Computed values

crystal, space group, system, measured, functional, remark, result
Cr₂TaMoC₄, Pmm2, -0.75% uniaxial strain parallel to [010], -, r2SCAN, -, "near-Fermi-level density of states (DOS, window half-width ≈ 0.2 eV) 0.480 states/eV per atom; energy relative to the unstrained structure 1.335 meV per atom; σ (uniaxial, tension positive) -5.475 GPa"
WS₂, P6̄m2, at p = 3 GPa, -, HSEsol, -, CBM effective mass 0.51 m_e
Pd₆CuAuIn₂, P1̄, "(001) biaxial strain, ε = +1.6%", -, HSEsol+SOC, -, "near-Fermi-level density of states (DOS, window half-width ≈ 0.4 eV) 0.291 states/eV per atom"
BaCaZnSe₃, Cm, -, -, HSE06, -, calculated electronic band gap 2.74 eV
TlNO₂, P3₁21, "under biaxial strain of +2.4% in the (0001) plane, other dimensions fixed", -, r2SCAN, doubtful, harmonic average of the effective mass of holes over crystal directions 2.878 m_e
Ga3AlN2As2, Pm, +2% biaxial strain in the (001) plane, -, r2SCAN, -, maximum distance from As to its first-shell neighbors 2.450 Å; out-of-plane strain normal to (001) -0.986 %
ZnGa₂Se₄, Fd3̄m, -1.5% uniaxial strain parallel to [110], "unstrained ZnGa2Se4 (defective stannite, I-42m): band gap 2.44 eV (single crystal, 0 K, temperature-dependent optical absorption)", r2SCAN0, -, calculated E_g^dir 2.447 eV
Ga₂Se₂Te, I4₁md, "under biaxial strain of +1% in the (100) plane, other dimensions fixed", -, MS2, -, harmonic average of the effective mass of holes over crystal directions 0.508 m_e; energy relative to the unstrained structure 0.879 meV per atom; mean in-plane stress σ_∥ (positive = tensile) 0.579 GPa